- RuNbO4 (space group Cmmm), +6.75% shear strain between [100] and [001]: DFT-PBE magnetic moment 0.17 μB per atom
- V6PbO15 (space group Cm): PBE+U magnetic moment 0.09 μB per atom
- Fe3Ir6GeSi2 (space group P-3m1), in the Fe3Co6GeSi2 lattice: AM05 magnetic moment 0.74 μB per atom
- Ba4CrO6 (space group R-3c): PBE+U magnetic moment 0.18 μB per atom
- V4SSeTe6, sheet: DFT (LDA) magnetic moment 0.08 μB per atom
- MnTi2O4 (space group Fd-3m), +1% uniaxial strain along [001]: DFT-PBEsol magnetic moment 0.53 μB per atom
- Hf2NbVO8 (space group Cmm2), -3% [100] uniaxial strain, lateral dimensions fixed: DFT-PBEsol magnetic moment 0.17 μB per atom
- Fe2CoNi2 (space group I4mm): DFT-r2SCAN magnetic moment 1.87 μB per atom
- Fe2Ni (space group C2/m), +0.5% biaxial strain parallel to (001): DFT-PBEsol magnetic moment 1.80 μB per atom
- MnFe3Pt2Pd2 (space group Pmmm), +2.4% uniaxial strain along [100]: DFT (LDA) magnetic moment 1.60 μB per atom
- CrOCl (space group P2/c): DFT (LDA) magnetic moment 0.00 μB per atom
- Sr4Gd3Cu3 (space group P63mc): PBE+U magnetic moment 2.38 μB per atom
- CuV2As2O10 (space group P21/c): PBE+U magnetic moment 0.07 μB per atom
- CoPtMnNi (space group P4mm): WC magnetic moment 1.22 μB per atom
- RbVFeO6 (space group Imma): vdW-DF-C09 magnetic moment 0.24 μB per atom
- La2RuAlO6 (space group P4/mmm), P = 3 GPa: DFT-PBE magnetic moment 0.00 μB per atom
- Mn2Fe3Ni7 (space group Fmmm): DFT-PBEsol magnetic moment 1.46 μB per atom
- MnPtGa (space group P63/mmc): DFT-PBE magnetic moment 1.10 μB per atom; vs expt.: net moment = 1.1 μB/atom (saturated by a field of about 0.5 T along c, from 2 to 50 K, by magnetometry, on a single crystal)
- HFeO2 (space group Cmcm): DFT (LDA) magnetic moment 0.25 μB per atom
- D022 VPt3 (space group I4/mmm), -1% uniaxial strain parallel to [110]: DFT-PBE magnetic moment 0.14 μB per atom; vs expt.: unstrained VPt3 (I4/mmm): saturation moment per atom = 0.025 μB (4.2 K, high-field magnetization to 150 kOe)
- ordered Na0.5Li0.5CrO2 (space group P2): DFT-r2SCAN magnetic moment 0.00 μB per atom
- Ni2OTe (space group P3m1), in the Mn2OTe lattice: DFT-r2SCAN magnetic moment 0.59 μB per atom
- TiVO4 (space group I-4m2), relaxed from F222: r²SCAN+D3(BJ)-ATM magnetic moment 0.17 μB per atom
- Mo3ReS6Se2 (space group P-6m2), +0.5% uniaxial strain parallel to [1-100]: PBE+D3(BJ) magnetic moment 0.04 μB per atom